| Formula | Space group | Theory | Volume [Å³/atom] | measured |
|---|---|---|---|---|
| hexagonal intermetallic Cu3In2Ga | P6/mmm | DFT-r2SCAN | 17 | - |
| AlWO4 | C2/m | DFT-HSE06 | 10 | volume = 9.78 Å³/atom (diffraction) |
| hexagonal yttrium technetium ruthenium iodide (Y2TcRuI) | P63mc | r2SCAN+rVV10 | 25 | - |
| Ca3CTe | Pm-3m | DFT-HSE06 | 25 | - |
| monoclinic sodium niobium molybdenum oxide (NaNbMoO6) | Pc | DFT-r2SCAN | 13 | - |
| tetragonal intermetallic SrPt2Al2 | I4/mmm | DFT-r2SCAN | 20 | - |
| NaTmPb2 | P4/mmm | DFT-r2SCAN | 28 | - |
| cubic intermetallic LiMgPdAl | F-43m | DFT-r2SCAN | 15 | - |
| hexagonal CsZnSb(SO4)3 | P63 | DFT-r2SCAN | 15 | - |
| Ce2ZrO6 | P-3m1 | DFT-r2SCAN | 13 | - |
| hexagonal Y2SiBr | P63/mmc | DFT-r2SCAN | 26 | - |
| rhombohedral lanthanum osmium iodide (La2OsI2) | R-3m | rev-vdW-DF2 | 34 | - |
| orthorhombic hafnium niobium bismuth hydride (HfNb2BiH) | Ama2 | DFT-r2SCAN | 17 | - |
| tetragonal KAlSiO4 | I-4 | DFT-r2SCAN | 15 | KAlSiO4 (P63): volume = 14.35 Å³/atom (diffraction) |
| Na2Dy3O(BO3)3 | P1 | DFT-PBEsol | 12 | - |
| cubic samarium indium carbide (Sm3InC) | Pm-3m | DFT-PBEsol | 25 | - |
| cubic yttrium germanide (Y4Ge3) | I-43d | DFT-r2SCAN | 25 | - |
| trigonal lithium lead sulfide (Li2PbS2) | P-3m1 | r2SCAN+rVV10 | 20 | - |
| tetragonal cesium ruthenium copper arsenide (CsRuCuAs2) | I-4m2 | DFT-r2SCAN | 24 | - |
| orthorhombic barium calcium titanium oxide (Ba2CaTi3O9) | Cmm2 | DFT-r2SCAN | 13 | - |
| orthorhombic Li2SiS3 | Cmc21 | DFT-HSE06 | 20 | - |
| cubic intermetallic TcOsAl2 | Fm-3m | DFT-r2SCAN | 14 | - |
| hexagonal lithium aluminum boride (LiAlB4) | P6/mmm | DFT-r2SCAN | 9 | - |
| NaYCu2O4 | P4/mmm | DFT-HSE06 | 12 | - |
| MgSiS4 | C2/m | r2SCAN+rVV10 | 24 | - |
| rhombohedral rubidium tetrafluoroborate | R3m | DFT-r2SCAN | 16 | RbBF4 (Pnma): volume = 15.61 Å³/atom (diffraction) |
| tetragonal ScSBr | P42/mmc | DFT-r2SCAN | 25 | - |
| orthorhombic gallium niobium chloride (GaNbCl7) | Immm | r2SCAN+D4 | 28 | - |
| ZrCoAl5 | P4/mmm | DFT-PBEsol | 16 | - |
| BeB2C | R-3m | DFT-r2SCAN | 8 | - |
| KGaSnO4 | P21/m | DFT-r2SCAN | 15 | - |
| hexagonal MoAsTe | P63/mmc | r2SCAN+rVV10 | 22 | - |